Computed values

compound; space group; system; method; remark; result; experimental value
NiMoP2; P63/mmc; neutral P-on-Mo antisite, 32-atom cell; DFT-r2SCAN; -; DOS near EF (about ±0.4 eV) 0.349 states/eV per atom; -
LaCrGe3; P63/mmc; Sr substituting for La, 25% Sr; WC; -; "DOS near EF (about ±0.4 eV) 0.342 states/eV per atom; spin polarisation of the electronic states near the Fermi level -17.16 %; net magnetic moment of the simulation cell (spin only) 5.731 μB; maximum local spin moment 1.541 μB"; -
SnSSe; No. 8; As_Se (site 3 of 3), dopant: As, 12.5%; SCAN; doubtful; "net magnetic moment of the simulation cell (spin only) 0.333 μB; maximum local spin moment 0.085 μB"; -
Ti4VN5; No. 71; (001) surface, film thickness 7.4 Å; DFT-r2SCAN; -; "mean NN distance 2.014 Å; z_max − z_min of the slab's atomic positions 5.837 Å; min. internuclear distance 1.969 Å"; -
Ga; Cmce; -; CHGNet 0.3.0 (machine-learned potential); doubtful: it relaxed to a cell whose proportions differ from the given one's by over 8%; V/N 20.6 Å³ per atom; volume = 19.47 Å³/atom (diffraction)
Ca6AuMg; No. 12; (010) surface, film thickness 8.7 Å; DFT-PBEsol; -; DOS near EF (about ±0.2 eV) 1.003 states/eV per atom; -
CrTaO4; No. 109; -; DFT-HSE06; -; maximum local spin moment 2.463 μB; -
SnSi2Ge3; Imm2; -; SevenNet-0 (machine-learned potential); -; K0 56 GPa; -
ordered Ca3Si0.5Ge0.5O; No. 44; -; HSEsol; -; computed band gap Eg 0.61 eV; Ca3Si0.5Ge0.5O (alloy, Pnma): band gap = 0.84 eV (diffuse reflectance)
Mo3Se5S; -; ultrathin sheet; DFT-PBE; -; "mean NN distance 2.483 Å; thickness between the outermost atoms 3.390 Å; unit-cell edge length a 5.704 Å; mean interatomic distance between selenium and its 3 nearest neighbouring atoms 2.541 Å; mean interatomic distance between sulfur and its 3 nearest neighbouring atoms 2.409 Å"; -
Ba2TiNbS6; No. 164; -; rev-vdW-DF2; doubtful: it includes the strain energy of another functional's geometry; BaTiS3–BaNbS3 mixing energy (P63/mmc endmembers as reference) -20.69 meV per atom; -
HfZrTiS6; No. 146; -; GLLB-SC; -; hole effective mass mh* harmonically averaged over directions 0.769 m0; -
KSbSe2; No. 13; (001) surface, film thickness 18.8 Å; DFT-r2SCAN; -; computed band gap Eg 1.43 eV; -
Sn4As3; No. 166; (10-11) surface, film thickness 3.5 Å; DFT-PBEsol; -; "mean NN distance 2.672 Å; z_max − z_min of the slab's atomic positions 2.664 Å; min. internuclear distance 2.642 Å"; -
CaMn2Si4O12; No. 5; neutral V_O (site 2 of 6), simulation box of 38 atoms; DFT-PBEsol; -; "DOS near EF (about ±0.4 eV) 0.066 states/eV per atom; spin polarisation of the electronic states near the Fermi level 99.95 %; net magnetic moment of the simulation cell (spin only) 16 μB; maximum local spin moment 3.142 μB"; -
TiVSi4; C2; -; DFT (LDA); -; DOS near EF (about ±0.4 eV) 0.489 states/eV per atom; -